Crystal; Symmetry; Method; Cell volume per atom [A^3/atom]; experiment
orthorhombic ZnAsS; Pnma; PBEsol; 21.9; -
rhombohedral chromium(III) telluride; R-3; PBEsol; 23.7; Cr2Te3 (P-31c): volume 24.27 Å³/atom (diffraction)
orthorhombic KCO2; Pbam; MACE-MPA-0 (machine-learned potential); 15.1; volume 14.35 Å³/atom (diffraction)
monoclinic Ge2BiSbS5; Cm; PBEsol; 23.3; -
orthorhombic Ta2W; Fmmm; EAM (force field); 17.2; -
Ga2NAs; Pmn21; PBEsol; 16.2; -
antifluorite K2PtCl6; Fm-3m; MACE-MPA-0 (machine-learned potential); 28.4; volume 25.24 Å³/atom (120 K, diffraction)
trigonal SnGe4C; P3m1; PBE; 21.9; -
ScIn2GaO6; R3; WC; 11.7; -
cubic ordered AlSb0.75P0.25; P-43m; PBE; 27.6; -
Zn3Al2N4; C2/c; PET-OMAD-S+D3(BJ) (machine-learned potential); 13.5; -
monoclinic Ni2Cu5; C2/m; vdW-DF-C09; 11.0; -
monoclinic Fe3NiAs8; P2/m; PET-OMat-S (machine-learned potential); 15.5; -
orthorhombic NiCu5; Cmmm; EAM (force field); 11.7; -
orthorhombic Co4Pt2TiNiAl8; Imm2; vdW-DF-C09; 13.0; -
orthorhombic WSiGe; Pmmn; PET-OMat-S (machine-learned potential); 14.5; -
hcp Zn; P63/mmc; PET-OMAD-S (machine-learned potential); 14.2; volume 15.21 Å³/atom (diffraction)
orthorhombic Zr2RuPtNi2Si4; C222; MACE-MPA-0 (machine-learned potential); 14.8; -
CaSnTa2O7; Imma; PBEsol; 13.2; -
B2 ScAg; -; PBE; 20.3; volume 19.86 Å³/atom (diffraction)
Ni2Cu3; Immm; PBEsol; 11.0; -
orthorhombic ordered W0.5Mo0.5O3; Imma; PBEsol; 13.9; -
orthorhombic NaLaHf2O6; Imm2; r2SCAN; 13.1; -
tetragonal potassium tetrabromopalladate; P4/mmm; PET-OMat-S (machine-learned potential); 36.1; volume 33.79 Å³/atom (diffraction)
orthorhombic CoMg4O5; Immm; MACE-MPA-0 (machine-learned potential); 9.8; -
hexagonal PdIr3Co12; P-6m2; PBEsol; 11.6; -
orthorhombic Li9BiSb2; Immm; vdW-DF2; 19.3; -
trigonal In2AlSb3; P3m1; MACE-MPA-0 (machine-learned potential); 33.9; -
Al3GaN2P2; Pm; MACE-MPA-0 (machine-learned potential); 15.2; -
rhombohedral ordered Mg0.5Zn0.5Se; R3m; PBEsol; 24.2; -
monoclinic Al5InP3As3; Cm; MACE-MPA-0 (machine-learned potential); 22.8; -
tetragonal Hf2Ni2Al; P4/mbm; PBE; 16.1; -